At the r2SCAN meta-GGA level, ZnAl4 intermetallic in I4/m, #87 shows a spectral position of the reflectivity minimum of 700 nm and a R at the reflectance dip of 78 %.

At the r2SCAN meta-GGA level, Nb3Rh3Pd2 intermetallic in Immm, #71 shows a volume-specific absorption cross-section σ_abs/V of a small sphere in H₂O (400–700 nm) of 8.4 μm²/μm³ and a volume-specific absorption cross-section σ_abs/V of a small sphere in H₂O (700–1350 nm) of 3.7 μm²/μm³.

At the r2SCAN meta-GGA level, HoNiSi2 in Cmcm shows a free-carrier plasma energy without interband screening of 4.86 eV, a minimum unscreened plasma energy over polarizations of 3.95 eV, an energy of the lowest-lying plasmon of 17.33 eV, a solar energy absorption of an opaque layer of 46 %, a luminous transmittance T_lum for a 10 nm thin film of 26 % and a width of the photon-energy range with hyperbolic dispersion of 0.00 eV.

According to r2SCAN meta-GGA, La11Co4Ga9 intermetallic in Cmmm, #65 has an average La Bader charge of 1.16 e, an average Co Bader charge of -0.97 e and an average Ga Bader charge of -0.98 e.

At the r2SCAN meta-GGA level, Cu2Ag3Au3 intermetallic in Immm, #71 shows a D(E_F) with spin-orbit interaction of 0.27 per eV per atom.

According to r2SCAN meta-GGA, the calcium lanthanum palladium germanide CaLaPd4Ge2 in P-6m2, #187 (remark: metallic, and in good metals electrons carry most of the heat) has a K/μ of 2.61, a P-wave velocity V_P of 3.93 km/s, a transverse elastic wave velocity v_t of 1.98 km/s, a v_m of 2.22 km/s, a Debye temperature of 243 K and a lower limit of lattice thermal conductivity of 0.59 W m-1 K-1.

At the r²SCAN+U level, Fe2O(BO3) in Pmc2_1, #26 shows a number of 3d electrons per iron atom in filled states of 5.9, an occupied Fe 3d band centre relative to the VBM of -5.32 eV, a number of 2p electrons per boron atom in filled states of 1.0, an occupied B 2p band centre relative to the VBM of -6.65 eV, a number of 2p electrons per oxygen atom in filled states of 5.1 and an occupied O 2p band centre relative to the VBM of -4.89 eV.

At the r2SCAN meta-GGA level, WC-type tantalum monoarsenide shows a colour parameter L* of 75, a CIELAB red-green coordinate a* of 0.00, a colour coordinate b* of 4 and a CIELAB chroma C* of 4.

At the r²SCAN+U+rVV10 level, NiTa2F12 in P-1 shows a m*_e (∥ layers) of 20 m_e, a m*_DOS (electrons) of 12 m_e, a CB effective density of states at 300 K of 1e+21 cm^-3, an energy separation to the next conduction band of the same spin of 0.02 eV, a separation between E_c↑ and E_c↓ of 0.44 eV and an effective mass of holes of 18 m_e.

At the r2SCAN meta-GGA level, ZrIrPtIn intermetallic in I-4m2, #119 shows a volume-specific absorption cross-section σ_abs/V of a small sphere in H₂O (400–700 nm) of 10 μm²/μm³ and a volume-specific absorption cross-section σ_abs/V of a small sphere in H₂O (700–1350 nm) of 3.3 μm²/μm³.

At the r²SCAN+rVV10 level, C12H16AuS8 in P1 shows a volume-specific absorption cross-section σ_abs/V of a small sphere in H₂O (400–700 nm) of 1.3 μm²/μm³ and a volume-specific absorption cross-section σ_abs/V of a small sphere in H₂O (700–1350 nm) of 0.93 μm²/μm³.

According to HSE06 hybrid DFT, copper nickel tin selenide in P1, #1 has a calculated E_g (direct) of 1.05 eV. In experiments on Cu2NiSnSe4 (I-4), the band gap is 1.1 eV (powder, diffuse reflectance).

At the r2SCAN meta-GGA level, SrYCu2 in Amm2 shows a real part of the dielectric function at 633 nm of -9.7 and an absorptive part ε_2 of the complex permittivity for 633 nm light of 9.2.

According to r2SCAN meta-GGA, indium sesquioxide in C2/m, #12 (remark: elastically unstable) has a 46 component of the elastic stiffness tensor in Voigt notation of 5.6 GPa.

At the r2SCAN meta-GGA level, NbFePd4 in Cmmm shows a shear modulus μ of 68.2 GPa, a Young's modulus E of 182 GPa, a Poisson's ratio σ of 0.33, a ρ_calc of 10.7 g cm⁻³, a modulus of hydrostatic compression of 180 GPa and a universal elastic anisotropy index of 0.97.

At the r2SCAN meta-GGA level, Pd5Au2Sn intermetallic in I4/mmm, #139 shows a colour parameter L* of 83, a CIELAB red-green coordinate a* of 1, a colour coordinate b* of 5 and a CIELAB chroma C* of 5.